Computed values

* tetrataenite (NiFe), under biaxial strain of +0.5% in the (110) plane: hybrid DFT (HSE06) (remark: doubtful: it relaxed to a cell whose proportions differ from the given one's by over 8%) lowest zone-center optical phonon frequency (negative if imaginary) 213.5 cm^-1
* YAuO₂ (space group R-3m, rhombohedral): DFT (r2SCAN) static dielectric constant ε0 11.1
* HgBr₃ (space group C2, monoclinic): hybrid DFT (HSE06) (remark: doubtful: it relaxed to a cell whose proportions differ from the given one's by over 8%) calculated VBM–CBM gap 3.17 eV
* BiVO4 (space group C2): DFT (r2SCAN) cell length a 7.733 Å, cell length b 5.484 Å, lattice constant c 5.263 Å, density 5.803 g/cm^3, nearest-neighbor distance averaged over all atoms 1.781 Å, mean interatomic distance between bismuth and its 4 nearest neighbouring atoms 2.237 Å [measured: BiVO4 (pucherite, Pbcn): density 6.57 g/cm³]
* MgSi₂ (space group R-3m, rhombohedral), lattice fixed to that of MgGe₂: hybrid DFT (HSE06) calculated VBM–CBM gap 0.00 eV
* Nb2MoPd (space group P4/mmm): DFT (r2SCAN) density 9.665 g/cm^3, nearest-neighbor distance averaged over all atoms 2.767 Å, cell length a 3.254 Å, lattice constant c 6.298 Å, mean bond length between the Nb site and its 14 nearest neighbours 2.973 Å
* Ba₄Zr₃PbO₁₂ (space group Im-3m, cubic), +0.8% uniaxial deformation along [111]: DFT (PBEsol) (remark: without LO-TO splitting) ω_max(Γ) 755 cm^-1
* MgHfZn (space group P4/nmm, tetragonal): DFT (r2SCAN) density of states within about 0.2 eV of the Fermi energy 0.467 states/eV per atom
* Cs₂SrZn₂Se₂S₂ (space group C2/m, monoclinic): DFT (r2SCAN) density 4.372 g/cm^3, nearest-neighbor distance averaged over all atoms 2.690 Å, cell length a 16.36 Å, cell length b 4.195 Å, lattice constant c 8.291 Å, ∠(a, c) of the conventional cell 109.5 degrees
* In8P7As (space group R3m): DFT (PBEsol) elastic stiffness c33 121.7 GPa, elastic stiffness c44 27.55 GPa, ν_VRH 0.292, hardness (Vickers, empirical estimate) 4.757 GPa, vL (polycrystal) 4.686 km s⁻¹, polycrystalline transverse sound velocity 2.540 km s⁻¹
* Sr₂Mg₃O₅ (space group Immm, orthorhombic), uniaxial strain ∥ [001]: +1.6%, transverse dimensions constant: rVV10 total energy per atom referenced to zero strain 2.005 meV/atom, applied uniaxial stress (σ > 0 for tension) 3.335 GPa
* Ta₂Ru₂IrCo₃ (space group C2/m, monoclinic): DFT (r2SCAN) density 14.53 g/cm^3, nearest-neighbor distance averaged over all atoms 2.645 Å, cell length a 9.132 Å, cell length b 5.344 Å, lattice constant c 5.321 Å, ∠(a, c) of the conventional cell 124.8 degrees
* HfPdAgSi₂ (space group I-4m2, tetragonal): DFT (r2SCAN) formation energy -0.39 eV atom⁻¹
* Ru₅PdSi₄ (space group P4/mmm, tetragonal), lattice fixed to that of Ru₅GeSi₄: DFT (PBEsol) density of states within about 0.2 eV of the Fermi energy 0.666 states/eV per atom
* Ag₂In (space group Cmcm, orthorhombic): DFT (PBEsol) density of states within about 0.4 eV of the Fermi energy 0.284 states/eV per atom
* gallium(III) sulfide (space group R-3c, rhombohedral): hybrid DFT (HSE06) volume 18.1 Å^3/atom [measured: Ga2S3 (Cc): volume 21.34 Å³/atom (294 K, diffraction)]
* bismuth(III) sulfide (space group R-3c, rhombohedral), -0.8% uniaxial deformation along [0001]: DFT (PBEsol) volume 27.1 Å^3/atom [measured: unstrained Bi2S3 (Pnma): volume 24.91 Å³/atom (diffraction)]
* FeNi₃B₂ (space group Fmm2, orthorhombic): DFT (r2SCAN) (remark: not the ground state) cell length a 4.164 Å, cell length b 7.189 Å, lattice constant c 6.999 Å, density 8.038 g/cm^3, nearest-neighbor distance averaged over all atoms 2.119 Å
* InAuSb2 (space group Cmmm): DFT (PBEsol) lowest zone-center optical phonon frequency (negative if imaginary) 58.16 cm^-1
* CaPt₃Ga₄ (space group P4/mmm, tetragonal): DFT (r2SCAN) density of states within about 0.2 eV of the Fermi energy 0.403 states/eV per atom
* Pt₂SiGe₃ (space group Pn-3m, cubic): SevenNet-l3i5 (machine-learned potential) formation energy -0.35 eV atom⁻¹
* BaGe2O5 (space group C2/c): DFT (r2SCAN) lowest zone-center optical phonon frequency (negative if imaginary) -28.76 cm^-1, orientationally averaged electronic relative permittivity εr,∞ 3.767, zero-frequency electronic refractive index (directional average) 1.941
* Sn2Si2CGe3 (space group Amm2), at 4 GPa: DFT (r2SCAN) volume 20.5 Å^3/atom
* GaAl₃Sb₃As (space group Pm, monoclinic): DFT (PBEsol) GH 30.95 GPa, VRH Young's modulus 78.49 GPa, ν_VRH 0.268, hardness (Vickers, empirical estimate) 4.674 GPa, vL (polycrystal) 4.681 km s⁻¹
* LuDyO4 (space group Cm): PBEsol+SOC total magnetic moment per atom 0.82 μB/atom
* Cs₃KRb₂Au₃Cl₃ (space group Cm, monoclinic): r2SCAN+D3(BJ) static dielectric constant ε0 5.5
* Ba₂Pt₃ (space group P-3m1, trigonal): hybrid DFT (HSE06) elastic stiffness c33 28.17 GPa, elastic stiffness c44 1.93 GPa, maximum zone-centre phonon frequency ω_max of the modelled cell 161.3 cm^-1, ν_VRH 0.294
* La2SH4 (space group R-3m): DFT (r2SCAN) hole effective mass mh* harmonically averaged over directions 0.367 m0
* ZrVIr (space group Imma, orthorhombic): DFT (PBEsol) density of states within about 0.2 eV of the Fermi energy 0.759 states/eV per atom, GH 83.34 GPa, VRH Young's modulus 222.1 GPa, ħω_p (directional average) 3.970 eV, ρ × λ (directional average) 12.14 10⁻¹⁶ Ω m², ν_VRH 0.333
* SrPdF6 (space group Fm-3m): DFT (r2SCAN) calculated VBM–CBM gap 2.70 eV
* PbMg₃SeTe₃ (space group P3m1, trigonal): DFT (r2SCAN) effective mass of electrons 0.79 m0
* Ga2BP3 (space group Cmc21), +1.5% uniaxial strain along [010]: DFT (r2SCAN) longest P bond length in the first coordination shell 2.054 Å, mean transverse normal strain -0.252 %